Simulation summary

Q: What does PET-OMAD-S+D3(BJ) (machine-learned potential) give for CuAu-ordered AsGa<sub>2</sub>Sb (at the lattice parameters of Al<sub>2</sub>AsSb)?
A: The bulk modulus B is 55 GPa.

Q: What does PET-OMAD-S (machine-learned potential) give for As<sub>2</sub>Ga<sub>4</sub>PSb [Pmm2]?
A: The bulk modulus B is 62 GPa.

Q: What does EAM (force field) give for Co<sub>3</sub>Fe<sub>4</sub>Pt [P4/mmm]?
A: The bulk modulus B is 214 GPa.

As measured, unstrained Cl2Mn (R-3m) has a bulk modulus of 17.8 GPa.
Q: What does LDA give for Cl<sub>2</sub>Mn [R-3m] (at the lattice parameters of CoCl<sub>2</sub>)?
A: The bulk modulus B is 63 GPa.

In experiments on unstrained NNb (Fm-3m), the bulk modulus is 348 GPa.
Task: estimate the PBE result for cubic NNb (at the lattice parameters of HfN).
Answer: bulk modulus B 216 GPa

Q: What does SevenNet-l3i5 (machine-learned potential) give for BiKO<sub>2</sub> [R-3m]?
A: The bulk modulus B is 61 GPa.

Q: What does PET-OMat-S (machine-learned potential) give for CN<sub>2</sub>NbTa<sub>2</sub> [Cm]?
A: The bulk modulus B is 292 GPa.

Q: What does PBEsol give for NaS<sub>2</sub>Y [R-3m]?
A: The bulk modulus B is 49 GPa.